Calculated properties

With r2SCAN, we obtain for PtW [Pmma, No. 51] (constrained to the WAg lattice) a theoretical electronic band gap of 0.0 eV.
With PBEsol, we obtain for Co2Pd2Mn [R3m] (+2.4% biaxial strain in the (0001) plane, other dimensions held) a theoretical electronic band gap of 0.0 eV.
With LAK, we obtain for ordered Hf₀.₅Zr₀.₅N [P-6m2, No. 187] (constrained to the HfTiN₂ lattice) a theoretical electronic band gap of 0.0 eV.
Calculations on Zn2InAl3O8 [R-3m] (at 12 GPa) with r2SCAN+D3(BJ) yield a theoretical electronic band gap of 3.8 eV.
With PBE, we obtain for FeBa₃N₃ [P6₃/m, No. 176] a theoretical electronic band gap of 0.0 eV.
Calculations on AlYO₃ [R-3c, No. 167] (uniaxial [0001] strain of -3.6%, laterally clamped) with HSE06@PBE yield a theoretical electronic band gap of 6.9 eV.
Calculations on Hf₂P [P-62m, No. 189] with PBEsol yield a theoretical electronic band gap of 0.0 eV.
With LDA, we obtain for NbTaTi₂N₄ [R3m, No. 160] ((0001) in-plane biaxial strain of -1.6%) a theoretical electronic band gap of 0.0 eV.
Calculations on MnTe [Cmc2₁, No. 36] (uniaxial [010] strain of +1.5%, laterally clamped) with PBEsol yield a theoretical electronic band gap of 1.1 eV. Experimentally, unstrained MnTe (hexagonal, P63/mmc) has an optical gap of 1.35 eV (80 K, optical absorption).
Calculations on Ta2O5 [Pmmn] (+1% biaxial strain in the (100) plane) with PBEsol0 yield a theoretical electronic band gap of 4.4 eV. In experiments on unstrained Ta2O5 (Amm2), the band gap is 4.0 eV (powder, diffuse reflectance).
With vdW-DF-cx, we obtain for SbNbCl8 [C2/m] (at 2 GPa) a theoretical electronic band gap of 0.0 eV.
With PBE, we obtain for Hf₃CaBa₂O₉ [Amm2, No. 38] a theoretical electronic band gap of 3.7 eV.
With GW (G0W0@LDA), we obtain for HfZrO4 [P-4m2] a theoretical electronic band gap of 6.0 eV.
With MS2, we obtain for Ti₂ZrN₃ [I4/mmm, No. 139] (uniaxially strained by -1.5% along [100]) a theoretical electronic band gap of 0.0 eV.
Calculations on AlIn₂As₂Sb [P3m1, No. 156] (at p = 3 GPa) with r2SCAN (remark: doubtful: the gap is so narrow that the bands may be crossed or inverted) yield a theoretical electronic band gap of 0.1 eV.
Calculations on CuNiSe₂S₂ [P2/m, No. 10] (shear strain of +2.25% between the [010] and [100] directions) with PBE yield a theoretical electronic band gap of 0.0 eV.
Calculations on CdI2-type SnSe₂ (uniaxially strained by -1.5% along [0001]) with GW (G0W0@PBE) yield a theoretical electronic band gap of 0.6 eV. Experimentally, unstrained SnSe2 (P-3m1) has a band gap of 1.03 eV.
With r2SCAN, we obtain for WSiC₂ [P6₃mc, No. 186] (at p = 5 GPa) a theoretical electronic band gap of 0.0 eV.
Calculations on a two-dimensional crystal of ZrSSe (under an in-plane biaxial strain of +1%) with LDA yield a theoretical electronic band gap of 0.6 eV.
Calculations on Sn3S4Se2 [P3m1] (+2.4% biaxial strain in the (0001) plane) with HSE06@PBE yield a theoretical electronic band gap of 1.4 eV.
With r2SCAN, we obtain for RuNbPb₂O₆ [P4/mmm, No. 123] a theoretical electronic band gap of 0.0 eV.
Calculations on ScInGa2O6 [P3m1] (at 4 GPa) with HSEsol yield a theoretical electronic band gap of 3.7 eV.
With HSE06@PBE, we obtain for Li2NbBiO6 [R-3] (-3% biaxial strain in the (11-20) plane, other dimensions held) a theoretical electronic band gap of 3.4 eV.
With LDA, we obtain for zinc-blende BP a theoretical electronic band gap of 1.2 eV. Experiment gives BP (F-43m) a band gap of 2.1 eV.
With HSE06@PBE, we obtain for rutile SnO₂ (uniaxial [100] strain of +2%, laterally clamped) a theoretical electronic band gap of 2.5 eV. When unstrained SnO2 (rutile, P42/mnm) is measured, the band gap is 3.5 eV.
With HSE06@PBE, we obtain for YGa2AlN4 [P-42m] a theoretical electronic band gap of 2.7 eV.
With HSE06@PBE, we obtain for SnSi2C3 [P3m1] a theoretical electronic band gap of 1.6 eV.
Calculations on ordered Mg₀.₇₅Zn₀.₂₅Te [P-43m, No. 215] ((111) in-plane biaxial strain of +1%) with PBE0@PBE yield a theoretical electronic band gap of 3.2 eV.
With PBEsol, we obtain for a two-dimensional crystal of FeBr₂ (under an in-plane biaxial strain of +2%) a theoretical electronic band gap of 0.0 eV.
Calculations on Zn₇CdS₆Te₂ [P3m1, No. 156] ((11-20) in-plane biaxial strain of +1%) with PBEsol yield a theoretical electronic band gap of 0.0 eV.
With r2SCAN, we obtain for NiZn [R-3m] (started as CuPt type) a theoretical electronic band gap of 0.0 eV.
With GW (G0W0@PBE), we obtain for cubic TiCaO₃ (at p = 16 GPa) a theoretical electronic band gap of 3.5 eV. Experiment gives TiCaO3 (Pnma) at ambient pressure a band gap of 3.5 eV (approximate value).